Relaxed structures from a DFT study of Co on Ga's site in GaP (F-43m)

They can include metastable forms and reference structures, such as a clean host or a free molecule. Learned potentials proposed many of the starting structures, and made any amorphous part.

A periodic cell (CoGa63P64, charge -1, atomic moments summing to 2.5 μB), relaxed in r2SCAN:
128
Lattice="-10.904 0 10.904 0 10.904 10.904 -10.904 10.904 0" pbc="T T T"
P -4.089 4.09 4.089
P -6.816 6.818 4.088
P -9.542 9.542 4.08
P -12.268 12.267 4.082
Ga -8.185 8.185 5.447
Ga -10.904 10.904 5.441
Ga -13.625 13.626 5.447
Ga -5.452 5.455 5.452
P -6.816 4.09 6.815
P -9.543 6.813 6.814
P -4.088 6.817 6.816
P -12.267 9.541 6.813
P -6.813 9.541 6.813
P -14.995 12.265 6.813
P -9.541 12.267 6.813
P -12.267 14.995 6.813
Ga -8.184 5.448 8.184
Ga -10.906 8.177 8.177
Ga -5.448 8.184 8.184
Ga -13.632 10.902 8.176
Ga -8.176 10.905 8.176
Ga -16.361 13.626 8.182
Ga -10.902 13.632 8.176
Ga -13.625 16.362 8.183
P -9.541 4.08 9.541
P -12.267 6.813 9.541
P -6.815 6.813 9.543
P -14.995 9.541 9.541
P -9.541 9.541 9.541
P -4.081 9.541 9.541
P -17.726 12.267 9.54
P -12.268 12.268 9.54
P -6.813 12.266 9.541
P -14.995 14.995 9.541
P -9.541 14.995 9.54
P -12.267 17.726 9.541
Ga -10.904 5.442 10.904
Ga -13.631 8.177 10.902
Ga -8.177 8.178 10.906
Ga -16.367 10.904 10.904
Ga -10.904 10.905 10.904
Ga -5.441 10.904 10.903
Ga -19.109 13.602 10.925
Ga -13.632 13.632 10.906
Ga -8.176 13.632 10.902
Ga -16.356 16.357 10.912
Ga -10.904 16.366 10.904
Ga -13.604 19.108 10.926
Co -10.903 21.801 10.905
P -20.492 12.221 12.22
P -12.223 20.489 12.223
P -12.267 4.081 12.267
P -14.994 6.813 12.266
P -9.541 6.812 12.267
P -17.728 9.542 12.266
P -12.267 9.541 12.267
P -6.812 9.541 12.267
P -14.995 12.267 12.267
P -9.54 12.267 12.268
P -4.083 12.267 12.268
P -17.725 14.987 12.262
P -12.268 14.994 12.268
P -6.813 14.995 12.267
P -14.989 17.723 12.265
P -9.542 17.726 12.266
Ga -13.624 5.448 13.624
Ga -16.361 8.185 13.623
Ga -10.902 8.177 13.631
Ga -19.11 10.929 13.602
Ga -13.632 10.905 13.632
Ga -8.177 10.902 13.632
Ga -21.786 13.602 13.603
Ga -16.363 13.631 13.631
Ga -10.906 13.632 13.632
Ga -5.448 13.626 13.625
Ga -19.081 16.35 13.631
Ga -13.633 16.359 13.633
Ga -8.184 16.362 13.625
Ga -16.353 19.08 13.632
Ga -10.927 19.107 13.604
Ga -13.604 21.788 13.604
P -12.265 6.813 14.994
P -14.995 9.541 14.995
P -9.541 9.541 14.995
P -17.725 12.262 14.987
P -12.267 12.266 14.995
P -6.813 12.265 14.995
P -20.45 14.987 14.987
P -14.993 14.989 14.994
P -9.542 14.995 14.995
P -17.72 17.717 14.992
P -12.265 17.723 14.989
P -14.988 20.447 14.988
Ga -19.081 13.631 16.349
Ga -13.623 8.185 16.36
Ga -16.356 10.914 16.356
Ga -10.905 10.904 16.367
Ga -13.631 13.63 16.363
Ga -8.183 13.626 16.36
Ga -21.799 16.356 16.356
Ga -16.356 16.355 16.356
Ga -10.913 16.356 16.356
Ga -19.081 19.08 16.36
Ga -13.632 19.079 16.352
Ga -16.356 21.8 16.356
P -12.267 9.542 17.728
P -14.987 12.261 17.725
P -9.54 12.267 17.725
P -17.718 14.989 17.719
P -12.262 14.987 17.725
P -20.447 17.723 17.724
P -14.992 17.716 17.72
P -17.724 20.447 17.724
Ga -13.602 10.929 19.11
Ga -16.349 13.63 19.081
Ga -10.926 13.602 19.109
Ga -13.631 16.349 19.081
Ga -19.079 16.359 19.079
Ga -21.786 19.108 19.108
Ga -16.36 19.079 19.08
Ga -19.108 21.788 19.108
P -17.723 17.723 20.447
P -12.219 12.22 20.493
P -14.987 14.987 20.45
P -20.489 20.489 20.489
Ga -13.603 13.602 21.786
Ga -16.356 16.357 21.799
Ga -19.108 19.108 21.785

A periodic cell (CoGa63P64, charge +1, atomic moments summing to 1.1 μB), relaxed in r2SCAN:
128
Lattice="-10.904 0 10.904 0 10.904 10.904 -10.904 10.904 0" pbc="T T T"
Ga -5.454 5.455 0.007
Ga -2.716 0.026 2.714
Ga -5.455 2.735 2.728
Ga -0.007 2.697 2.704
Ga -8.178 5.458 2.726
Ga -10.892 8.214 2.709
Ga -5.447 8.178 2.728
P -4.088 4.09 4.089
P -6.816 6.818 4.088
P -9.533 9.546 4.096
P -12.262 12.264 4.098
Ga -8.175 2.735 5.448
Ga -10.898 5.455 5.45
Ga -5.452 0.019 5.451
Ga -2.729 2.735 5.454
Ga -5.454 5.46 5.45
Ga -0.01 5.455 5.453
Ga -13.628 8.183 5.452
Ga -8.177 8.178 5.457
Ga -10.898 10.903 5.462
Ga -5.453 10.901 5.451
P -6.815 4.09 6.816
P -9.543 6.813 6.819
P -4.089 6.817 6.815
P -12.268 9.54 6.815
P -6.817 9.541 6.817
P -14.989 12.266 6.819
P -9.538 12.273 6.817
P -12.267 14.993 6.819
Ga -8.191 0.025 8.187
Ga -5.45 2.734 8.174
Ga -13.629 5.451 8.178
Ga -8.181 5.45 8.179
Ga -2.727 5.46 8.177
Ga -16.355 8.183 8.179
Ga -10.904 8.181 8.18
Ga -5.457 8.178 8.175
Ga -13.627 10.903 8.181
Ga -8.181 10.905 8.179
Ga -10.902 13.634 8.181
P -9.553 4.076 9.546
P -12.269 6.815 9.538
P -6.821 6.814 9.544
P -14.993 9.54 9.54
P -9.543 9.542 9.542
P -4.096 9.55 9.532
P -17.71 12.263 9.545
P -12.268 12.271 9.54
P -6.819 12.273 9.537
P -14.989 14.993 9.541
P -9.538 15.001 9.537
P -12.263 17.726 9.544
Co -10.906 0.014 10.901
Ga -8.202 2.695 10.895
Ga -10.904 5.461 10.903
Ga -5.451 5.456 10.893
Ga -19.101 8.216 10.917
Ga -13.628 8.181 10.903
Ga -8.182 8.182 10.904
Ga -2.703 8.223 10.885
Ga -16.347 10.903 10.91
Ga -10.905 10.909 10.903
Ga -5.463 10.905 10.898
Ga -13.627 13.634 10.905
Ga -8.181 13.635 10.902
Ga -2.709 13.602 10.9
Ga -10.902 16.359 10.905
P -20.498 12.15 12.217
P -12.19 20.537 12.204
P -12.261 4.077 12.255
P -14.988 6.814 12.264
P -9.54 6.815 12.268
P -17.711 9.546 12.275
P -12.266 9.542 12.264
P -6.816 9.541 12.266
P -14.991 12.273 12.27
P -9.541 12.271 12.266
P -4.097 12.265 12.261
P -17.732 14.978 12.265
P -12.271 15.001 12.269
P -6.818 14.993 12.267
P -14.978 17.739 12.263
P -9.543 17.726 12.266
Ga -13.629 5.45 13.627
Ga -8.182 5.451 13.626
Ga -10.904 8.182 13.626
Ga -5.455 8.183 13.625
Ga -19.078 10.912 13.635
Ga -13.629 10.905 13.627
Ga -8.183 10.904 13.625
Ga -16.356 13.632 13.63
Ga -10.906 13.635 13.626
Ga -13.63 16.365 13.629
P -12.264 6.814 14.987
P -14.991 9.541 14.99
P -9.541 9.541 14.991
P -17.715 12.272 14.996
P -12.271 12.273 14.988
P -6.819 12.264 14.988
P -20.446 14.98 14.982
P -14.995 14.999 14.994
P -9.541 14.993 14.989
P -17.722 17.719 14.99
P -12.266 17.735 14.981
P -14.986 20.444 14.983
Ga -13.633 8.177 16.35
Ga -10.91 10.906 16.345
Ga -8.182 8.183 16.352
Ga -19.082 13.633 16.355
Ga -13.63 13.632 16.355
Ga -16.357 16.363 16.354
P -12.276 9.549 17.711
P -15 12.272 17.711
P -9.546 12.266 17.71
P -17.718 14.999 17.717
P -12.268 14.984 17.725
P -20.448 17.737 17.732
P -14.993 17.719 17.718
P -17.728 20.444 17.725
Ga -10.921 8.221 19.102
Ga -13.636 10.918 19.075
Ga -16.357 13.632 19.081
Ga -10.909 13.603 19.096
Ga -19.082 16.365 19.081
P -14.985 14.982 20.444
P -17.731 17.735 20.446
P -12.216 12.161 20.492
P -20.51 20.536 20.518

A periodic cell (CoGa26P27, charge +2), relaxed in HSE06:
54
Lattice="-8.178 0 8.178 0 8.178 8.178 -8.178 8.178 0" pbc="T T T"
Ga -2.72 2.712 0.045
Ga -5.451 5.451 0.031
Ga -2.759 0.059 2.741
Ga -5.461 2.747 2.717
Ga -0.06 2.715 2.704
Ga -8.153 5.453 2.728
Ga -2.749 5.458 2.726
Ga -5.475 8.16 2.705
P -4.097 4.086 4.082
P -6.828 6.821 4.087
P -9.545 9.531 4.102
Ga -5.44 0.059 5.419
Ga -2.737 2.743 5.443
Ga -5.453 5.458 5.43
Ga -0.05 5.453 5.432
Ga -5.465 10.887 5.449
Ga -8.139 2.709 5.46
Ga -8.185 8.172 5.463
Ga -2.718 8.159 5.46
P -6.826 4.1 6.806
P -9.55 6.805 6.806
P -4.106 6.819 6.806
P -12.255 9.529 6.812
P -6.825 9.536 6.808
P -9.54 12.256 6.815
Ga -5.474 2.717 8.114
Ga -2.747 5.452 8.124
Ga -8.187 5.464 8.17
Ga -10.893 8.171 8.172
Ga -5.48 8.171 8.166
Ga -8.187 10.887 8.171
Co -8.18 16.246 8.177
P -15.137 9.415 9.395
P -9.549 4.099 9.533
P -12.27 6.822 9.53
P -6.825 6.807 9.533
P -9.549 9.536 9.533
P -4.12 9.53 9.529
P -12.283 12.243 9.538
P -6.835 12.26 9.525
P -9.507 15.073 9.484
Ga -5.475 5.443 10.884
Ga -8.191 8.172 10.878
Ga -10.908 10.888 10.893
P -6.827 9.533 12.237
P -9.551 6.818 12.25
P -12.274 9.539 12.261
P -14.998 12.243 12.253
P -9.552 12.24 12.266
P -12.274 14.956 12.261
Ga -10.899 13.616 13.635
P -12.268 12.24 14.982
P -15.049 15.073 15.03
P -9.406 9.403 15.133

A periodic cell (CoGa26P27, charge +2), relaxed in HSE06:
54
Lattice="-8.178 0 8.178 0 8.178 8.178 -8.178 8.178 0" pbc="T T T"
Ga -5.46 5.45 0.023
Ga -2.732 0.04 2.726
Ga -0.035 2.709 2.716
Ga -5.46 8.191 2.736
Ga -8.16 5.439 2.753
P -4.097 4.081 4.082
P -6.819 6.804 4.104
P -9.55 9.534 4.106
Ga -5.468 0.043 5.434
Ga -0.051 5.447 5.415
Ga -5.469 10.908 5.449
Ga -2.744 2.734 5.451
Ga -5.452 5.451 5.452
Ga -8.192 8.178 5.461
P -6.828 4.072 6.804
P -9.56 6.789 6.816
P -4.091 6.817 6.797
P -12.276 9.533 6.811
P -6.825 9.524 6.816
P -9.545 12.26 6.807
Ga -2.735 5.456 8.132
Ga -5.487 2.702 8.155
Ga -8.184 5.449 8.167
Ga -10.919 8.179 8.168
Ga -5.454 8.186 8.17
Ga -8.187 10.909 8.171
Co -8.189 16.323 8.177
P -9.551 4.071 9.525
P -12.286 6.807 9.545
P -6.816 6.793 9.524
P -15.037 9.464 9.528
P -9.554 9.523 9.527
P -4.093 9.537 9.525
P -12.275 12.253 9.536
P -6.831 12.259 9.539
P -9.505 14.987 9.536
Ga -10.915 5.448 10.882
Ga -5.466 5.443 10.888
Ga -8.178 8.182 10.874
Ga -10.905 10.906 10.893
Ga -5.448 10.914 10.885
P -9.559 6.812 12.236
P -6.825 9.538 12.237
P -12.278 9.546 12.262
P -9.555 12.249 12.27
P -15.001 12.253 12.252
P -12.277 14.973 12.26
Ga -10.9 8.206 13.613
Ga -8.18 10.886 13.622
Ga -10.912 13.619 13.629
P -9.495 9.463 14.999
P -12.282 12.253 14.988
P -15.038 14.993 14.994
Ga -10.881 10.876 16.333

A periodic cell (CoGa26P27, net moment 2 μB), relaxed in HSE06:
54
Lattice="-8.178 0 8.178 0 8.178 8.178 -8.178 8.178 0" pbc="T T T"
Ga -2.701 0.019 2.702
Ga -5.452 2.728 2.726
P -4.087 4.083 4.088
P -6.81 6.815 4.08
P -9.532 9.546 4.081
Ga -5.45 5.461 5.448
Ga -8.174 8.178 5.444
Ga -5.477 0.019 5.476
Ga -8.199 2.724 5.474
Ga -2.727 2.727 5.452
Ga -10.901 5.465 5.457
P -6.812 4.089 6.812
P -9.533 6.821 6.82
P -4.081 6.815 6.81
P -12.275 9.543 6.824
P -6.816 9.537 6.817
P -9.541 12.262 6.813
Ga -5.473 2.727 8.198
Ga -8.178 5.449 8.18
Ga -13.629 5.455 8.173
Ga -2.724 5.457 8.18
Ga -10.911 8.176 8.181
Ga -5.443 8.179 8.174
Ga -8.178 10.906 8.179
Co -8.174 16.34 8.182
P -9.545 4.086 9.546
P -12.277 6.817 9.547
P -6.818 6.821 9.536
P -15.02 9.508 9.515
P -9.541 9.536 9.541
P -4.081 9.545 9.535
P -12.272 12.265 9.545
P -6.813 12.265 9.542
P -9.511 14.977 9.514
Ga -10.907 5.463 10.904
Ga -5.455 5.464 10.901
Ga -13.641 8.215 10.896
Ga -8.181 8.177 10.911
Ga -16.333 10.905 10.884
Ga -10.905 10.908 10.906
Ga -8.185 13.631 10.907
P -9.547 6.816 12.275
P -12.263 9.544 12.269
P -6.822 9.544 12.274
P -14.987 12.265 12.263
P -9.546 12.264 12.277
P -12.266 15 12.267
Ga -8.174 5.457 13.629
Ga -10.89 8.213 13.644
Ga -13.627 10.906 13.629
P -9.509 9.506 15.022
P -12.258 12.263 14.989
P -15.021 14.977 15.021
Ga -10.881 10.901 16.335

A periodic cell (CoGa26P27, charge -1, net moment 3 μB), relaxed in HSE06 with forces of up to 0.11 eV/Å left:
54
Lattice="-8.178 0 8.178 0 8.178 8.178 -8.178 8.178 0" pbc="T T T"
P -4.089 4.094 4.089
P -6.816 6.816 4.078
P -9.543 9.547 4.081
Ga -8.179 8.181 5.442
Ga -2.723 2.73 5.454
Ga -5.454 5.466 5.453
P -6.809 4.086 6.809
P -9.54 6.814 6.815
P -4.079 6.817 6.816
P -12.274 9.547 6.813
P -6.814 9.543 6.814
P -9.542 12.277 6.814
Ga -8.178 5.443 8.178
Ga -10.913 8.181 8.177
Ga -5.443 8.181 8.18
Ga -13.651 10.889 8.2
Ga -8.177 10.916 8.179
Ga -10.892 13.645 8.203
Co -8.174 16.328 8.182
P -9.546 4.086 9.547
P -12.277 6.816 9.541
P -6.814 6.814 9.542
P -15.026 9.511 9.508
P -9.541 9.543 9.542
P -4.08 9.546 9.544
P -12.269 12.262 9.537
P -6.813 12.28 9.543
P -9.523 15.015 9.522
Ga -10.902 5.466 10.903
Ga -13.647 8.212 10.886
Ga -8.176 8.182 10.914
Ga -16.333 10.889 10.882
Ga -10.909 10.911 10.912
Ga -5.456 10.908 10.9
Ga -13.626 13.623 10.907
Ga -8.206 13.645 10.892
Ga -10.891 16.339 10.891
P -9.539 6.817 12.278
P -12.265 9.537 12.269
P -6.811 9.547 12.277
P -14.997 12.262 12.264
P -9.534 12.261 12.274
P -12.266 14.993 12.268
Ga -10.885 8.211 13.649
Ga -13.622 10.911 13.624
Ga -16.33 13.645 13.642
Ga -10.907 13.622 13.627
Ga -13.642 16.339 13.643
Ga -8.202 10.886 13.654
P -9.504 9.506 15.031
P -12.26 12.261 14.999
P -15.011 15.015 15.011
Ga -10.88 10.886 16.333
Ga -13.641 13.645 16.329

A periodic cell (CoGa26P27, charge -2, net moment 2 μB), relaxed in HSE06:
54
Lattice="-8.178 0 8.178 0 8.178 8.178 -8.178 8.178 0" pbc="T T T"
P -4.087 4.091 4.091
P -6.816 6.808 4.076
P -9.541 9.538 4.081
Ga -8.175 8.174 5.441
Ga -5.46 5.456 5.461
Ga -10.897 10.901 5.459
P -6.812 4.067 6.817
P -9.541 6.808 6.815
P -4.074 6.806 6.82
P -12.275 9.537 6.814
P -6.814 9.543 6.815
P -9.54 12.282 6.813
Co -8.198 0.106 8.16
Ga -8.176 5.433 8.179
Ga -10.914 8.175 8.182
Ga -5.44 8.175 8.175
Ga -13.652 10.869 8.228
Ga -8.176 10.924 8.18
Ga -10.859 13.669 8.235
P -9.538 4.067 9.543
P -12.279 6.808 9.54
P -6.811 6.808 9.545
P -15.016 9.484 9.518
P -9.539 9.543 9.543
P -4.079 9.534 9.547
P -12.263 12.267 9.534
P -6.812 12.283 9.546
P -9.462 15.068 9.468
Ga -10.895 5.456 10.896
Ga -13.649 8.214 10.885
Ga -8.18 8.175 10.917
Ga -16.306 10.868 10.881
Ga -10.914 10.909 10.918
Ga -5.456 10.901 10.898
Ga -13.62 13.615 10.915
Ga -8.232 13.671 10.863
Ga -10.863 16.302 10.868
P -9.536 6.805 12.282
P -12.266 9.525 12.268
P -6.808 9.535 12.277
P -15.002 12.266 12.271
P -9.53 12.269 12.264
P -12.266 15 12.268
Ga -10.888 8.208 13.645
Ga -13.616 10.909 13.62
Ga -8.219 10.876 13.644
Ga -10.912 13.616 13.621
Ga -16.297 13.671 13.675
Ga -13.667 16.302 13.67
P -9.538 9.515 14.996
P -12.269 12.27 15.003
P -15.065 15.069 15.074
Ga -10.89 10.878 16.315
Ga -13.671 13.67 16.303

A periodic cell (CoGa26P27, charge -4), relaxed in HSE06:
54
Lattice="-8.178 0 8.178 0 8.178 8.178 -8.178 8.178 0" pbc="T T T"
Co -8.168 8.162 0.01
Ga -5.46 2.744 2.716
P -4.081 4.109 4.097
P -6.81 6.827 4.056
P -9.542 9.556 4.071
Ga -8.17 8.187 5.428
Ga -5.46 5.488 5.469
Ga -10.881 10.922 5.475
P -6.796 4.061 6.816
P -9.532 6.82 6.825
P -4.042 6.822 6.823
P -12.285 9.557 6.814
P -6.804 9.552 6.823
P -9.533 12.328 6.824
Ga -8.172 5.416 8.184
Ga -10.928 8.189 8.187
Ga -5.41 8.186 8.184
Ga -8.171 10.953 8.184
Ga -13.691 10.837 8.286
Ga -10.828 13.712 8.289
P -15.148 9.389 9.386
P -9.407 15.159 9.424
P -12.298 6.825 9.544
P -6.813 6.821 9.543
P -12.267 12.27 9.537
P -6.81 12.325 9.546
P -9.541 4.061 9.559
P -9.531 9.553 9.552
P -4.053 9.559 9.555
Ga -13.703 8.294 10.829
Ga -16.25 10.835 10.842
Ga -8.272 13.714 10.84
Ga -10.885 5.488 10.897
Ga -8.172 8.185 10.947
Ga -10.922 10.925 10.943
Ga -13.618 13.608 10.917
Ga -10.85 16.279 10.865
P -9.533 6.823 12.316
P -12.259 9.518 12.276
P -6.8 9.558 12.302
P -14.997 12.27 12.266
P -9.512 12.266 12.283
P -12.258 14.976 12.276
Ga -13.593 10.926 13.611
Ga -10.901 13.597 13.632
Ga -10.816 8.295 13.719
Ga -8.27 10.833 13.714
Ga -16.247 13.712 13.707
Ga -13.669 16.279 13.683
P -12.251 12.267 15.022
P -15.111 15.159 15.125
P -9.364 9.38 15.168
Ga -10.82 10.834 16.262
Ga -13.694 13.713 16.261

A periodic cell (CoGa26P27, charge -3, net moment 1 μB), relaxed in HSE06:
54
Lattice="-8.178 0 8.178 0 8.178 8.178 -8.178 8.178 0" pbc="T T T"
P -4.081 4.092 4.082
P -6.819 6.804 4.064
P -9.535 9.546 4.066
Ga -8.172 8.177 5.427
Ga -5.459 5.461 5.457
Ga -10.892 10.899 5.459
P -6.812 4.068 6.816
P -9.538 6.805 6.805
P -4.064 6.803 6.819
P -12.281 9.541 6.816
P -6.803 9.542 6.806
P -9.533 12.284 6.813
Co -8.168 0.086 8.175
Ga -8.175 5.432 8.179
Ga -10.916 8.172 8.176
Ga -5.425 8.178 8.174
Ga -13.676 10.859 8.248
Ga -8.174 10.917 8.175
Ga -10.838 13.678 8.249
P -9.419 15.104 9.419
P -9.536 4.061 9.54
P -12.287 6.809 9.531
P -6.801 6.806 9.542
P -15.066 9.437 9.459
P -9.543 9.541 9.547
P -4.063 9.544 9.539
P -12.262 12.264 9.527
P -6.813 12.287 9.534
Ga -8.251 13.68 10.838
Ga -10.843 16.292 10.846
Ga -10.888 5.466 10.885
Ga -13.675 8.232 10.856
Ga -8.174 8.172 10.919
Ga -16.275 10.857 10.851
Ga -10.921 10.911 10.928
Ga -5.459 10.901 10.89
Ga -13.611 13.604 10.916
P -9.53 6.806 12.286
P -12.258 9.507 12.265
P -6.812 9.54 12.282
P -14.997 12.262 12.266
P -9.521 12.26 12.268
P -12.26 15.003 12.264
Ga -13.598 10.908 13.603
Ga -10.912 13.601 13.614
Ga -10.851 8.23 13.676
Ga -8.244 10.854 13.682
Ga -16.276 13.679 13.687
Ga -13.679 16.291 13.681
P -12.26 12.259 15.004
P -9.449 9.429 15.073
P -15.105 15.103 15.105
Ga -10.844 10.852 16.277
Ga -13.686 13.681 16.275

A periodic cell (CoGa26P27, charge +1, net moment 1 μB), relaxed in HSE06:
54
Lattice="-8.178 0 8.178 0 8.178 8.178 -8.178 8.178 0" pbc="T T T"
Ga -2.735 0.039 2.731
Ga -5.457 2.742 2.722
Ga -0.011 2.708 2.715
Ga -2.722 5.447 2.726
Ga -8.168 5.474 2.734
Ga -5.438 8.18 2.74
P -4.087 4.085 4.09
P -6.808 6.816 4.102
P -9.538 9.54 4.103
Ga -5.449 0.039 5.442
Ga -2.721 2.746 5.456
Ga -5.452 5.446 5.455
Ga -10.899 5.454 5.458
Ga -8.174 8.179 5.463
Ga -5.455 10.909 5.456
P -6.821 4.071 6.813
P -9.536 6.808 6.82
P -4.1 6.822 6.809
P -12.253 9.539 6.817
P -6.817 9.547 6.819
P -9.534 12.282 6.82
Ga -5.465 2.708 8.16
Ga -8.179 5.441 8.178
Ga -13.624 5.476 8.191
Ga -2.726 5.484 8.158
Ga -10.892 8.179 8.182
Ga -5.461 8.181 8.178
Ga -8.175 10.918 8.181
Co -8.177 16.336 8.178
P -9.541 4.07 9.536
P -12.253 6.816 9.549
P -6.821 6.808 9.535
P -15.004 9.462 9.533
P -9.537 9.547 9.539
P -4.097 9.544 9.535
P -12.269 12.261 9.542
P -6.815 12.282 9.541
P -9.523 15.026 9.542
Ga -5.46 5.457 10.896
Ga -8.178 8.18 10.895
Ga -10.899 10.909 10.901
P -9.546 6.822 12.258
P -12.266 9.55 12.266
P -6.822 9.545 12.259
P -14.992 12.261 12.265
P -9.541 12.264 12.267
P -12.267 14.983 12.267
Ga -8.192 5.483 13.627
Ga -10.908 8.194 13.626
Ga -8.193 10.885 13.642
P -9.519 9.467 15.013
P -12.266 12.262 14.993
P -14.993 15.025 15.01
Ga -10.892 10.884 16.347

A periodic cell (CoGa26P27, charge +2), relaxed in DD-RSH-CAM:
54
Lattice="-8.178 0 8.178 0 8.178 8.178 -8.178 8.178 0" pbc="T T T"
Ga -0.036 2.68 2.688
Ga -5.471 2.775 2.71
Ga -8.189 5.481 2.74
Ga -5.484 8.173 2.697
Ga -2.778 0.062 2.766
P -4.1 4.093 4.09
P -6.829 6.815 4.106
P -9.559 9.541 4.119
Ga -5.409 0.062 5.386
Ga -5.463 10.891 5.445
Ga -2.727 2.78 5.465
Ga -5.459 5.464 5.452
Ga -8.191 8.184 5.467
P -6.835 4.071 6.806
P -9.553 6.798 6.818
P -4.108 6.822 6.813
P -12.256 9.541 6.807
P -6.832 9.542 6.822
P -9.535 12.298 6.823
Ga -5.513 2.683 8.15
Co -8.174 16.149 8.138
Ga -8.19 5.447 8.173
Ga -13.612 5.463 8.166
Ga -2.732 5.502 8.176
Ga -10.904 8.185 8.174
Ga -5.476 8.185 8.178
Ga -8.188 10.925 8.176
Ga -2.701 10.864 8.183
P -15.131 9.376 9.432
P -9.55 4.065 9.534
P -12.262 6.803 9.533
P -6.832 6.799 9.531
P -9.549 9.544 9.53
P -4.119 9.542 9.538
P -12.29 12.233 9.515
P -6.832 12.296 9.523
P -9.551 15.08 9.587
Ga -5.478 5.438 10.879
Ga -10.91 5.456 10.9
Ga -8.187 8.188 10.884
Ga -10.925 10.906 10.895
P -9.544 6.809 12.247
P -6.822 9.547 12.235
P -15.001 12.213 12.236
P -12.273 14.942 12.248
P -12.28 9.518 12.25
P -9.554 12.237 12.262
Ga -8.181 5.473 13.604
Ga -10.891 8.188 13.64
Ga -8.192 10.877 13.648
Ga -10.903 13.622 13.635
P -14.93 15.026 14.928
P -12.252 12.213 14.981
P -9.446 9.416 15.076

A periodic cell (CoGa26P27, charge +2, net moment 2 μB), relaxed in DD-RSH-CAM:
54
Lattice="-8.178 0 8.178 0 8.178 8.178 -8.178 8.178 0" pbc="T T T"
Ga -0.027 2.712 2.712
Ga -8.178 5.458 2.73
Ga -2.732 5.45 2.717
P -4.096 4.076 4.083
P -6.819 6.803 4.09
P -9.555 9.525 4.092
Ga -2.734 2.738 5.446
Ga -5.463 5.45 5.447
Ga -8.187 8.182 5.449
Ga -5.467 10.905 5.449
P -6.833 4.067 6.805
P -9.548 6.799 6.809
P -4.105 6.807 6.801
P -12.266 9.525 6.802
P -6.828 9.527 6.812
P -9.545 12.262 6.81
Ga -5.471 2.712 8.148
Ga -13.629 5.458 8.177
Ga -8.189 5.451 8.17
Ga -2.74 5.467 8.15
Ga -10.91 8.181 8.171
Ga -5.463 8.184 8.173
Ga -8.185 10.916 8.173
Ga -2.727 10.888 8.164
Co -8.186 16.327 8.168
P -9.551 4.065 9.527
P -12.268 6.801 9.537
P -6.829 6.802 9.527
P -9.546 9.527 9.528
P -4.104 9.529 9.535
P -12.282 12.245 9.532
P -6.823 12.261 9.533
P -14.981 9.512 9.558
P -9.578 14.962 9.576
Ga -5.474 5.452 10.884
Ga -13.627 8.184 10.908
Ga -8.186 8.184 10.894
Ga -2.751 8.195 10.907
Ga -10.907 10.907 10.889
Ga -5.462 10.916 10.896
P -9.555 6.806 12.252
P -12.273 9.534 12.259
P -6.824 9.53 12.253
P -15.002 12.243 12.252
P -9.55 12.246 12.261
P -12.278 14.96 12.258
Ga -8.2 5.465 13.614
Ga -10.912 8.198 13.623
Ga -5.453 8.194 13.606
Ga -8.198 10.889 13.63
Ga -10.908 13.629 13.628
P -9.554 9.506 14.98
P -12.27 12.242 14.984
P -14.963 14.961 14.957

A periodic cell (CoGa26P27, net moment 2 μB), relaxed in DD-RSH-CAM:
54
Lattice="-8.178 0 8.178 0 8.178 8.178 -8.178 8.178 0" pbc="T T T"
Ga -2.707 0.012 2.708
P -4.087 4.082 4.088
P -6.812 6.816 4.08
P -9.536 9.547 4.08
Ga -5.452 5.462 5.449
Ga -8.176 8.181 5.443
Ga -5.47 0.012 5.47
Ga -10.903 5.463 5.455
Ga -10.9 10.909 5.457
P -6.811 4.086 6.811
P -9.534 6.818 6.819
P -4.082 6.814 6.811
P -12.276 9.545 6.821
P -6.815 9.538 6.815
P -9.538 12.272 6.816
Ga -8.178 5.446 8.18
Ga -2.73 5.456 8.188
Ga -10.912 8.179 8.179
Ga -5.443 8.181 8.177
Ga -13.649 10.906 8.201
Ga -8.178 10.908 8.179
Co -8.174 16.34 8.181
P -9.546 4.083 9.547
P -12.276 6.818 9.545
P -6.816 6.818 9.537
P -14.995 9.531 9.539
P -9.542 9.537 9.542
P -4.081 9.546 9.539
P -12.275 12.261 9.542
P -6.817 12.274 9.538
P -9.546 14.954 9.548
Ga -10.905 5.464 10.903
Ga -5.452 5.462 10.903
Ga -13.637 8.215 10.899
Ga -8.179 8.179 10.911
Ga -16.33 10.905 10.886
Ga -10.906 10.91 10.908
Ga -5.458 10.909 10.9
Ga -8.192 13.631 10.912
P -9.545 6.817 12.275
P -12.263 9.539 12.269
P -6.819 9.544 12.275
P -14.99 12.261 12.26
P -9.543 12.26 12.28
P -12.267 15.003 12.268
Ga -8.166 5.457 13.623
Ga -10.894 8.213 13.641
Ga -13.625 10.908 13.627
Ga -8.201 10.902 13.65
P -9.534 9.529 14.997
P -12.255 12.259 14.992
P -14.986 14.954 14.987
Ga -10.884 10.901 16.333
Ga -13.622 13.633 16.343

A periodic cell (CoGa26P27, charge -1, net moment 3 μB), relaxed in DD-RSH-CAM:
54
Lattice="-8.178 0 8.178 0 8.178 8.178 -8.178 8.178 0" pbc="T T T"
P -4.089 4.094 4.089
P -6.815 6.816 4.079
P -9.545 9.548 4.083
Ga -8.179 8.181 5.442
Ga -2.723 2.731 5.454
Ga -5.453 5.466 5.452
P -6.808 4.089 6.809
P -9.54 6.815 6.816
P -4.08 6.816 6.816
P -12.272 9.548 6.811
P -6.815 9.542 6.815
P -9.542 12.277 6.814
Ga -8.178 5.443 8.178
Ga -10.913 8.181 8.177
Ga -5.443 8.181 8.18
Ga -13.641 10.898 8.197
Ga -8.177 10.916 8.178
Ga -10.901 13.636 8.202
Co -8.174 16.328 8.182
P -9.547 4.089 9.548
P -12.276 6.816 9.541
P -6.815 6.815 9.542
P -14.999 9.542 9.534
P -9.54 9.543 9.541
P -4.082 9.547 9.546
P -12.27 12.261 9.542
P -6.813 12.279 9.544
P -9.554 14.989 9.552
Ga -10.903 5.465 10.903
Ga -13.639 8.209 10.894
Ga -8.176 8.181 10.914
Ga -16.336 10.898 10.892
Ga -10.908 10.909 10.911
Ga -5.456 10.909 10.901
Ga -13.627 13.624 10.906
Ga -8.206 13.636 10.901
Ga -10.901 16.34 10.901
P -9.539 6.816 12.277
P -12.265 9.541 12.269
P -6.81 9.547 12.274
P -14.992 12.262 12.263
P -9.539 12.261 12.274
P -12.266 14.987 12.268
Ga -10.893 8.208 13.641
Ga -13.624 10.909 13.625
Ga -8.198 10.895 13.645
Ga -16.33 13.635 13.633
Ga -10.906 13.623 13.628
Ga -13.632 16.34 13.633
P -9.531 9.536 15.004
P -12.26 12.261 14.994
P -14.981 14.989 14.981
Ga -10.89 10.895 16.337
Ga -13.632 13.636 16.329
